Computed values

crystal  space group  lab value  method  result
cubic LiMg2Ga  Fm-3m  volume 17.72 Å³/atom (diffraction)  PBE  V/N 19 Å³/atom
tetragonal ordered ZnS0.5Se0.5  P-4m2  -  r2SCAN  density ρ 4.762 g/cm3; average nearest-neighbor distance 2.373 angstrom; lattice parameter a 3.905 angstrom; c 5.531 angstrom; shortest Zn–X distance (X any atom) 2.352 angstrom